Calculated properties

Cl2PdS in P-1 by r2SCAN+rVV10 → net magnetic moment 0.00 μB/atom
As3Ba3OTa in Pnma by r2SCAN+rVV10 → volume 31.6 Å³/atom
KNb3O7 in Pmmm, wavelength: 633, thickness: 200 by PBEsol → contrast of the reflectance between polarisations at 633 nm 72 points
BaF4Mg in Cmc21 by r2SCAN → volume 14.5 Å³/atom; vs expt.: volume = 14.44 Å³/atom (100 K, diffraction)
AgBiTe2 in R-3m, temperature: 300 by scattering in proportion to the density of states in r2SCAN with spin-orbit coupling → Seebeck coefficient without doping at 300 K, with scattering in proportion to the density of states -56 μV/K
Ca3H12NaRh3 in R-3m by r2SCAN → volume 12.1 Å³/atom
AgHf2Na3O6 in C2/m, temperature: 300 by Boltzmann equation in PET-MAD, on a structure that the potential relaxed and DFT didn't → mean lattice thermal conductivity at 300 K by the Boltzmann equation in a learned potential 1.98 W/(m K), lattice thermal conductivity in its best direction at 300 K by the Boltzmann equation in a learned potential 2.51 W/(m K), lattice thermal conductivity in its worst direction at 300 K by the Boltzmann equation in a learned potential 1.38 W/(m K), ratio of the best direction's lattice thermal conductivity to the worst's at 300 K by the Boltzmann equation in a learned potential 1.81, mean lattice thermal conductivity with one isotope of each element at 300 K by the Boltzmann equation in a learned potential 1.98 W/(m K), mean width of the phonons, as a share of their frequency, at 300 K by the Boltzmann equation in a learned potential 5.5 %
Li2MgO3Ti in R3m by r2SCAN → density 3.59 g/cm³, energy above competing phases 150 meV/atom, cohesive energy 4.96 eV/atom
BaCuSi in P-6m2 by PBEsol → calculated band gap 0.00 eV
Au2CaPd4Y in Pmm2 by r2SCAN → density 10.80 g/cm³, energy above competing phases 64 meV/atom, cohesive energy 4.40 eV/atom, states at Fermi level 0.31 per eV per atom
HgS3Zn2 in P61 by r2SCAN+rVV10 → lowest optical vibration at Γ 26 cm⁻¹, highest vibration at Γ, with the longitudinal shift 339 cm⁻¹
AgSb2Y in P4/nmm by r2SCAN → net magnetic moment 0.00 μB/atom
KAgF4 in I4/mcm by r2SCAN+rVV10 → net magnetic moment 0.00 μB/atom
HgI2O6 in P21 by HSE06+D3 → volume 15.9 Å³/atom; vs expt.: volume = 15.72 Å³/atom (diffraction)
BeLiN2Sc in P3m1 by r2SCAN → formation energy -1.31 eV/atom
HfIN in P21/m by r2SCAN+D4 → volume 25.5 Å³/atom
Ca2Pd2Al in C2/c by r2SCAN → density 4.91 g/cm³, energy above competing phases -43 meV/atom, cohesive energy 3.98 eV/atom, states at Fermi level 0.29 per eV per atom
K4Ba2Sb2O in I4/mmm by r2SCAN → formation energy -1.20 eV/atom
proton-ordered ice Ic (H2O), gap: G0W0 by the Bethe-Salpeter equation (on r2SCAN's bands, from G0W0's gap) → calculated photon energy of the first bright exciton (counted from G0W0's gap) 8.18 eV
ε-H2Zr by PBEsol → rise of pressure for each kelvin at fixed volume and 300 K by PBEsol 2.35 MPa/K, absolute value of the mean linear thermal expansion at 300 K by PBEsol 6.2 10⁻⁶/K
OsRhIr6 in Fm-3m by r2SCAN → calculated band gap 0.00 eV
CeN6Sr2Ta2 in I4/mmm by r2SCAN → calculated band gap 1.15 eV
Al2ReSi4V2 in C222 by PBEsol → net magnetic moment 0.00 μB/atom
Br5ClGe in C2 by rev-vdW-DF2 → net magnetic moment 0.00 μB/atom
PdBe12 in I4/mmm, compare: mixture by RPBE → volume in RPBE 8.73 Å³ per atom, formation energy in RPBE -0.061 eV per atom
CaCl2 in Pa-3 by HSE06 → calculated least direct gap 6.89 eV; vs expt.: CaCl2 (Pnnm): band gap = 10.5 eV (single crystal, XPS and quantum yield)
GeSiO4 in I-4 by PBEsol → volume 15.4 Å³/atom
Cu2Si2Th in I4/mmm by r2SCAN → width of the hyperbolic range of photon energy 0.00 eV, chroma C* 2, lightness L* 77, redness a* -1, yellowness b* -2, least plasma energy over polarisations 3.16 eV
LaAuSb in P-6m2 by r2SCAN+rVV10 → formation energy -1.05 eV/atom
AsBaPd in P63/mmc by PBEsol → resistivity at 300 K of a square wire 8 nm wide 38.1 μΩ cm
CuP3Si2 in Imm2 by r2SCAN → volume 17.9 Å³/atom
CaGe12Pt4 in Im-3 by a learned potential, Reuss's bound at 300 K, on a structure that the potential relaxed and DFT didn't → Reuss bulk modulus at 300 K by a learned potential 112.8 GPa